| formula | symmetry | case | experiment | theory | remark | result |
|---|---|---|---|---|---|---|
| WMoN2 | #51 | - | - | r²SCAN | doubtful: the cells may differ in a second way, such as a distortion that only some of them made, so their differences needn't come from the stated change | density of states within about 0.4 eV of the Fermi energy 0.435 states/eV per atom; total energy with respect to the Cm-ordered phase 23.55 meV per atom |
| HfSi5N8 | #82 | - | - | LDA | - | computed min. direct gap 3.469 eV |
| ScAlN2 | #8 | +3% [001] uniaxial strain, lateral dimensions fixed | - | LAK | doubtful | orientationally averaged effective hole mass (harmonic average) 2.516 m0 |
| TiGe | #216 | fixed SnGe cell | - | revPBE | without LO-TO splitting | highest optical phonon frequency at Γ 180 cm⁻¹ |
| GeS | - | 2D sheet | - | HSE06 | - | computed bandgap 2.40 eV |
| MoSeTe | - | 2D sheet, biaxial in-plane strain ε = +0.5% | - | PBE | doubtful | EA 4.29 eV |
| cuprite Cu2O | - | -1.5% uniaxial strain parallel to [111] | - | rigid-ion Morse (force field) | - | lowest ω_opt(Γ) (< 0 if imaginary) -41.64 cm⁻¹ |
| Si | #194 | - | Si (Fd-3m): volume 20.02 Å³/atom (298 K, diffraction) | PBE | - | atomic volume 14.2 Å³/atom |
| CrNbO4 | #119 | (110) plane strained biaxially by +1%, remaining dimensions unchanged | - | r²SCAN | - | net spin moment 0.50 μB/atom |
| Fe2CoPt3Ni2 | Cmmm | - | - | PBEsol | - | density of states within about 0.2 eV of the Fermi energy 0.696 states/eV per atom; spin polarization ratio near the Fermi energy -40.47 %; maximum local spin moment 2.978 μ_B |
| Co | #225 | - | saturation moment per atom 1.7 μB (close-packed cubic) | PBE | - | net spin moment 1.69 μB/atom |
| Al3PAs2 | Imm2 | -0.5% uniaxial strain along [010] | - | PBEsol | - | orientationally averaged effective hole mass (harmonic average) 0.272 m0; E_strain 0.206 meV per atom; σ (uniaxial, tension positive) -0.563 GPa |
| LiBiHf2O6 | R3 | - | - | HSE06@PBE | - | computed bandgap 4.26 eV |
| HfSi3O8 | #12 | - | - | PBE | - | orientationally averaged effective hole mass (harmonic average) 1.520 m0 |
| Sr3Zr2PbO9 | #123 | - | - | PBE | - | electron band mass 0.34 m0 |
| IrAu | #221 | - | - | LDA | - | atomic volume 15.3 Å³/atom |
| Sr2MnCoO6 | P4/mmm | -3% uniaxial strain along [110] | - | PBEsol | - | lattice parameter a 5.328 angstrom; length of lattice vector c 3.765 angstrom; mass density 5.988 g/cm³; average distance from each atom to its closest neighbor 2.022 angstrom; shortest Co nearest-neighbour distance 1.848 angstrom; first-shell Co bond distance (max.) 1.943 angstrom |
| VMn6SbO12 | #12 | - | - | PBE+U | - | lattice parameter a 10.44 angstrom; lattice parameter b 7.886 angstrom; length of lattice vector c 7.298 angstrom; ∠(a, c) of the conventional cell 133.5 degrees |
| Ni3Ag3Bi2 | #6 | - | - | revPBE | - | density of states within about 0.2 eV of the Fermi energy 0.553 states/eV per atom |
| Hf3Ti2MoN6 | Pm | -1.6% biaxial strain in the (010) plane | - | r²SCAN | - | atomic volume 10.5 Å³/atom |
| RuWO5 | I4mm | - | - | PBEsol | - | atomic volume 16.7 Å³/atom |
| H12CuSnN2O6 | #2 | - | - | r²SCAN | - | computed bandgap 1.70 eV |
| Ir2Co5Ni | #12 | -0.8% uniaxial strain parallel to [100] | - | PBEsol | - | net spin moment 1.10 μB/atom |
| defect chalcopyrite CdGa2Se4 | - | (001)-plane biaxial strain: +1.5% | unstrained CdGa2Se4 (I-4): smallest direct gap 2.41 eV (direct, optical absorption) | HSE06 | - | computed min. direct gap 2.392 eV |
| MnMg2In | #225 | - | - | MACE-MPA-0 (machine-learned potential) | - | atomic volume 20.0 Å³/atom |
| Pb2SnTiO6 | #25 | - | - | PBEsol | - | electron band mass 0.65 m0 |
| CoNi3Si4 | #146 | - | - | LDA | - | atomic volume 10.6 Å³/atom |
| In2AlP2As | #156 | - | - | SevenNet-0 (machine-learned potential) | - | bulk modulus 55 GPa |
| Sc2YLuO6 | #6 | - | - | r²SCAN | - | electron band mass 0.91 m0 |
| GeSiO4 | P63 | - | - | PBE | - | atomic volume 16.9 Å³/atom |
| In4P3As | #166 | (10-10)-plane biaxial strain: -0.8% | - | r²SCAN | - | density of states within about 0.2 eV of the Fermi energy 0.455 states/eV per atom |
| LaScO3 | #156 | - | - | PBEsol | - | electron band mass 1.02 m0 |